DFT results

[DFT (LDA)] CaSr₃S₄ [P4/mmm] (remark: doubtful): conduction-band effective mass = 0.39 m_e
[LAK] HfZrNiS4 [Cm]: computed band gap = 0.34 eV
[DFT-r2SCAN] cubic perovskite CsYbCl₃, +2.4% uniaxial strain along [110], other dimensions held (remark: doubtful): average high-frequency dielectric constant = 3.038, n_∞ (orientational average) = 1.743
[DFT-PBEsol] MgCu2SiS3Se [Cm]: volume = 19.0 Å3/atom
[DFT-r2SCAN] BAl₄Sb₅ [Cm] (remark: doubtful): total (electronic + ionic) dielectric constant = 12.3
[DFT-r2SCAN] Cu₂CdSnS₂Te₂ [Fmm2], at 2 GPa (remark: without LO-TO splitting): highest phonon wavenumber at q = 0 (without LO–TO splitting) = 308 1/cm
[MACE-MPA-0 (machine-learned potential)] SiGeO₄ [P1], +1% biaxial strain in the (100) plane: volume = 14.3 Å3/atom
[DFT-PBEsol] Zr₂ZnN [Cmcm]: Debye temperature derived from elastic moduli = 464.9 K
[r2SCAN+D3(BJ)] H3BOF4 [P-1], at 6 GPa: volume = 7.4 Å3/atom [experiment: H3BOF4 (P-1) at ambient pressure: volume = 9.84 Å³/atom (diffraction)]
[DFT-r2SCAN] EuPtAgGe₂ [I4̄m2] (remark: not the ground state): near-Fermi-level density of states (DOS, window half-width ≈ 0.2 eV) = 0.959 states/eV per atom, degree of spin polarisation around E_F = 52.42 %, Hill shear modulus = 36.57 GPa, VRH Young's modulus = 97.10 GPa, C11 = 149.2 GPa, C12 = 44.85 GPa
[DFT-PBEsol] Cs₃LuBrCl₅ [P1]: Hill shear modulus = 3.32 GPa, VRH Young's modulus = 9.06 GPa, Poisson's ratio ν_H in the Hill approximation = 0.362, speed of sound (longitudinal, polycrystalline) = 2.046 km s⁻¹, polycrystalline shear wave velocity = 0.951 km s⁻¹
[GFN1-xTB (tight binding)] NbCo₃Si₄ [R3] (remark: without LO-TO splitting): highest phonon wavenumber at q = 0 (without LO–TO splitting) = 425 1/cm
[MACE-MPA-0 (machine-learned potential)] Co₅Al₂In [I4/mmm]: B_0 = 169 GPa
[DFT-HSE06] La₂GdAl₃Te₆ [P1]: computed band gap = 0.52 eV
[DFT (LDA)] Si3Al5 [Cmmm]: computed band gap = 0.00 eV
[DFT-r2SCAN] AuMg3Zn2 [Amm2]: volume = 17.2 Å3/atom
[DFT-HSE06] Ni₃Ga₂Zn [P3̄m1] (remark: without LO-TO splitting): highest phonon wavenumber at q = 0 (without LO–TO splitting) = 233 1/cm
[SevenNet-l3i5 (machine-learned potential)] HfCuAl [P6̄m2]: lowest ω_opt(Γ) (< 0 if imaginary) = 104.1 1/cm
[HSEsol+SOC] SnPbSi [P3̄m1]: volume = 30.4 Å3/atom
[PET-MAD-S 1.6 (machine-learned potential)] Sc₂Ru₃Sn [Cmmm]: B_0 = 148 GPa
[AM05] NaIn₃ [I4/mmm]: lowest ω_opt(Γ) (< 0 if imaginary) = 69.64 1/cm
[MACE-MPA-0 (machine-learned potential)] MnPt₃ [Pm3̄m], on the lattice of MnFe3: lowest ω_opt(Γ) (< 0 if imaginary) = 209.7 1/cm
[vdW-DF3-opt1] SrCa₂SSe₂ [Immm] (remark: without LO-TO splitting): highest phonon wavenumber at q = 0 (without LO–TO splitting) = 228 1/cm
[vdW-DF2] CaScZn₄ [Pmmm]: volume = 20.6 Å3/atom